First-principles data

r2SCAN meta-GGA gives HgGa2S2Se2 (space group C2) (at a pressure of 2 GPa) an atomic volume of 23.4 Å3/atom.
HISS predicts that RuO2 (space group P42/mnm) has an atomic volume of 10.2 Å3/atom. As measured, it has a volume of 10.46 Å³/atom (diffraction).
DFT-LDA gives ZnAl2S4 (space group P-42m) an atomic volume of 19.5 Å3/atom. Experimentally, ZnAl2S4 (Fd-3m) has a volume of 17.88 Å³/atom (diffraction).
GFN1-xTB (tight binding) gives ordered Ge0.25Si0.75 (space group P3m1) an atomic volume of 22.6 Å3/atom.
PET-OMat-S (machine-learned potential) predicts that MgCo (space group P4/mmm) has an atomic volume of 14.2 Å3/atom. Experimentally, MgCo (Fd-3m) has a volume of 15.57 Å³/atom (diffraction).
HSE06 hybrid DFT gives KAuSe2 (space group P4/mbm) (ε_biax = -3% in the (100) plane) an atomic volume of 27.7 Å3/atom. When unstrained KAuSe2 (P4/mbm) is measured, the volume is 27.16 Å³/atom (diffraction).
DFT (PBEsol) predicts that ramsdellite TiO2 (space group Pnma) (at 10 GPa) has an atomic volume of 10.1 Å3/atom. Experiment gives TiO2 (Pnma) at ambient pressure a volume of 11.43 Å³/atom (diffraction).
HSE06 hybrid DFT gives WPd2 (space group Immm) (+3% biaxial strain in the (001) plane) an atomic volume of 15.3 Å3/atom.
r2SCAN meta-GGA gives orthorhombic FeS2 (ε_biax = +1.5% in the (001) plane) an atomic volume of 13.8 Å3/atom. Measurements on unstrained FeS2 (Pnnm) find a volume of 13.61 Å³/atom (diffraction).
revPBE0 gives BAl6P6As (space group R3m) an atomic volume of 19.8 Å3/atom.
HSE06 hybrid DFT predicts that Ir4Tl4AlB (space group C2/m) has an atomic volume of 17.5 Å3/atom.
DFT (PBEsol) gives GaAl2N3 (space group P4/nmm) (ε_biax = +1.2% in the (110) plane) an atomic volume of 8.8 Å3/atom.
DFT (PBEsol) predicts that PtGe2 (space group Pnnm) (+3.6% uniaxial strain along [001]) has an atomic volume of 17.7 Å3/atom. In the lab, unstrained PtGe2 (Pnnm) shows a volume of 17.39 Å³/atom (diffraction).
DFT-LDA predicts that Sr2HfS4 (space group I4/mmm) has an atomic volume of 24.5 Å3/atom.
r2SCAN meta-GGA gives ordered Hg0.5Zn0.5Te (space group P3m1) an atomic volume of 32.0 Å3/atom.
HSE06+D3(BJ) predicts that PtSeTe (space group C2/m) has an atomic volume of 21.5 Å3/atom.
HSE06 hybrid DFT predicts that Na3Sr3AsSb2 (space group P-62m) (at a pressure of 3 GPa) has an atomic volume of 28.2 Å3/atom.
DFT (PBEsol) predicts that La3Al (space group Pm-3m) has an atomic volume of 29.2 Å3/atom.
r2SCAN meta-GGA predicts that AlB4N5 (space group I-4m2) (ε_biax = -0.75% in the (001) plane) has an atomic volume of 6.6 Å3/atom.
DFT-LDA gives Sr8RuIr3 (space group Pm-3m) (uniaxially strained by +2% along [111]) an atomic volume of 28.7 Å3/atom.
DFT (PBEsol) gives In4P2BiSb (space group P3m1) an atomic volume of 30.5 Å3/atom.
PET-MAD-S 1.6 (machine-learned potential) predicts that Na2PtF6 (space group Fm-3m) has an atomic volume of 13.4 Å3/atom.
r2SCAN meta-GGA gives CuAlSn2O6 (space group R3) an atomic volume of 10.9 Å3/atom.
HSE06 hybrid DFT gives Ba3SrNb2O9 (space group P-3m1) (ε_biax = -4.5% in the (10-10) plane) an atomic volume of 14.8 Å3/atom. In experiments on unstrained Ba3SrNb2O9 (P63/mmc), the volume is 16.33 Å³/atom (diffraction).
DFT (PBEsol) gives Sr4NiAu (space group P4/mmm) an atomic volume of 33.6 Å3/atom.
r²SCAN+D3(BJ) gives LiGeP (space group R3m) an atomic volume of 18.5 Å3/atom.
PET-OMAD-S (machine-learned potential) predicts that Sn2GePb5 (space group Cmm2) (+1% biaxial strain in the (001) plane) has an atomic volume of 37.4 Å3/atom.
MACE-MPA-0+D3(BJ) (machine-learned potential) gives Ga6NP4As (space group R3) an atomic volume of 18.9 Å3/atom.
HSE06 hybrid DFT predicts that Cd5S2Se3 (space group R3m) has an atomic volume of 27.5 Å3/atom.
r2SCAN meta-GGA predicts that GaAlAsSb (space group Pmm2) (-1% biaxial strain in the (001) plane) has an atomic volume of 25.6 Å3/atom.
PBEsol+D3 predicts that ZnTe (space group P63mc) has an atomic volume of 28.2 Å3/atom. When ZnTe (F-43m) is measured, the volume is 28.22 Å³/atom (diffraction).
r2SCAN meta-GGA predicts that PtAu (space group P-3m1) has an atomic volume of 16.4 Å3/atom.